We ran DFT (PBEsol) on a (101̄0)-oriented Co₂Fe₇ surface (space group P3̄m1, no. 164) (13.7 Å film) and found that its surface energy is 3.01 J/m2. We ran r2SCAN meta-GGA on VSe (space group Cmcm) and found that its largest spin moment on one atom is 2.481 μB. We ran r2SCAN meta-GGA on CrInCs₂I₂Cl₄ (space group I4/mmm, no. 139) and found that its net magnetic moment is 0.30 μB/atom. When Zn₂MgO₃ (space group Cc, no. 9) is calculated with MACE-MPA-0 (machine-learned potential), the formation energy is -1.97 eV/atom. When a neutral Ni-site vacancy (V_Ni) (site 4 of 9) in Ni₉PdCo₃Fe₃ (space group Pm, no. 6) (32-atom cell) is calculated with DFT (PBEsol), the density of states within about 0.4 eV of the Fermi level is 1.079 states/eV per atom, the spin polarisation near the Fermi level is -54.06 %, the net spin moment of the cell is 37.25 μB and the largest spin moment on one atom is 2.791 μB. When a neutral In-on-Al antisite (site 2 of 4) in InAl4P4As (space group R3m) (40-atom cell) is calculated with HSE06 hybrid DFT, the calculated widest gap near the Fermi level is 1.935 eV and the calculated gap between filled and empty levels is 1.935 eV. When a (101)-oriented film of GaPt₃ (about 9 Å thick, with Co for the outermost Pt) is calculated with r2SCAN meta-GGA, the density of states within about 0.2 eV of the Fermi level is 0.571 states/eV per atom, the spin polarisation near the Fermi level is -38.60 % and the largest spin moment on one atom is 2.034 μB. We ran r2SCAN+D3(BJ) on a neutral Cu-site vacancy (V_Cu) in Hf₂InCuO₆ (space group R3, no. 146) (70-atom cell, from the pure elements) and found that its formation energy is -0.45 eV. We ran BEEF-vdW on cubic AlNaCs₂F₆ (space group Fm3̄m, no. 225) (remark: doubtful: it includes the strain energy of another functional's geometry) and found that its formation energy is -3.26 eV/atom. When Sc on the Al site (Sc_Al) in triiron aluminide (space group Fm3̄m, no. 225) (1 in 8) is calculated with r2SCAN meta-GGA, the lattice constant a is 5.827 Å, the mean distance from the doped site to its 8 nearest neighbours is 2.557 Å and the change in volume per atom is 2.129 %. We ran rVV10 on a nanosheet of LaTe₂S (space group Cmcm, no. 63) (2 layers) (remark: doubtful) and found that its cleavage energy is 0.58 J/m2. We ran DFT (PBEsol) on Co₂Ca₃O₆ (space group R3̄c, no. 167) and found that its density of states within about 0.4 eV of the Fermi level is 0.465 states/eV per atom, its spin polarisation near the Fermi level is -65.28 % and its largest spin moment on one atom is 2.708 μB. Experimentally, Co2Ca3O6 (R-3c) has an ordered moment of 5.1 μB (rhombohedral, single crystal, for Co, single-crystal magnetization). When HfIr8 (space group I4/mmm) is calculated with r2SCAN meta-GGA, the formation energy is -0.27 eV/atom. When In on the Ir site (In_Ir) in CuRhIrBa (space group R3m, no. 160) (1 in 8) is calculated with r2SCAN meta-GGA, the lattice constant a is 4.385 Å, the lattice constant c is 16.53 Å, the mean distance from the doped site to its 6 nearest neighbours is 2.611 Å and the change in volume per atom is 1.024 %. We ran HSE06 hybrid DFT on Ir₇Nb₅ (space group Pmm2, no. 25) and found that its density of states within about 0.4 eV of the Fermi level is 0.642 states/eV per atom. When a (100)-oriented americium(III) oxychloride surface (space group P4/nmm, no. 129) (5.9 Å film) is calculated with HSEsol (remark: doubtful), the electron affinity is 3.19 eV. We ran HSE03 on a (100)-oriented CuAg₂PS₄ surface (space group I4̄, no. 82) (13.8 Å film) and found that its electron affinity is 3.90 eV. When a nanosheet of zirconium disulphide is calculated with HISS, the calculated widest gap near the Fermi level is 2.553 eV and the calculated gap between filled and empty levels is 2.553 eV. When Pb on the In site (Pb_In) (site 1 of 3) in AlGa₄In₃Sb₈ (space group Pm, no. 6) (1 in 6) is calculated with r2SCAN meta-GGA, the lattice constant a is 7.772 Å, the lattice constant b is 4.472 Å, the lattice constant c is 14.81 Å, the mean distance from the doped site to its 4 nearest neighbours is 2.917 Å and the change in volume per atom is 1.446 %. When a (100) film of EuZnSbF (about 8 Å thick) is calculated with HSEsol (remark: doubtful: this k-mesh is coarse for a metal), the electron affinity is 2.51 eV. We ran PET-OMAD-S (machine-learned potential) on neutral interstitial Cu (Cuᵢ) in CuAuK₄As₂ (space group C2/m, no. 12) (32-atom cell, from the pure elements) and found that its formation energy is 1.84 eV. We ran r2SCAN meta-GGA on a (100)-oriented Zn₂MgS₂Te surface (space group Imm2, no. 44) (10.0 Å film) and found that its ionization energy is 5.42 eV. When a (110)-oriented Heusler InCu₂Gd surface (9.3 Å film) is calculated with DFT-LDA (remark: doubtful: it includes the strain energy of another functional's geometry), the surface energy is 1.45 J/m2. When a (010)-oriented GaCuV₂ surface (space group P2₁/m, no. 11) (7.8 Å film) is calculated with HISS (remark: doubtful: it includes the strain energy of another functional's geometry), the surface energy is 2.12 J/m2.